Calculated properties

With PBEsol+SOC, we obtain for UHf<sub>2</sub>O<sub>6</sub> (C2/m) a largest atomic spin magnetic moment of 1.648 μB and a maximum absolute local orbital moment of 3.016 μB.
Calculations on BaAl<sub>2</sub>Mn<sub>2</sub>O<sub>8</sub> (P-3) with LDA+U yield a largest atomic spin magnetic moment of 2.467 μB.
With LDA (VWN), we obtain for PdFe<sub>2</sub>Te<sub>4</sub> (C2/m) (parallel spin configuration) a largest atomic spin magnetic moment of 0.951 μB.
Calculations on orthorhombic CrO3Si (Pmma, no. 51) (spins 120° spiral) with HSE06 hybrid DFT yield a largest atomic spin magnetic moment of 3.658 μB and an energy relative to the ferromagnetically initialized state of -49.15 meV per Cr atom.
Calculations on Li2MoF6 (P312) (-1% biaxial strain in the (0001) plane) with HSE06 hybrid DFT yield a largest atomic spin magnetic moment of 1.725 μB.
With r2SCAN meta-GGA, we obtain for Fe-langasite Sr<sub>3</sub>Fe<sub>3</sub>Si<sub>2</sub>NbO<sub>14</sub> (parallel spin configuration) (remark: doubtful: differences from other cells or methods may come from unequal k-meshes, smearings or other settings) a largest atomic spin magnetic moment of 3.731 μB. In the lab, Sr3Fe3Si2NbO14 (P321) shows an ordered moment of 3.87 μB (for Fe, 1.8 K, neutron powder diffraction).
With DFT (PBEsol), we obtain for Fe<sub>2</sub>Co<sub>3</sub> (P3m1) (ε_[0001] = -2%, uniaxial) a largest atomic spin magnetic moment of 2.447 μB, an energy relative to the unstrained structure of 4.198 meV atom⁻¹ and a uniaxial normal stress (compression negative) of -6.261 GPa.
Calculations on CrOF<sub>2</sub> (C2/c) with HSE06 hybrid DFT yield a largest atomic spin magnetic moment of 2.325 μB.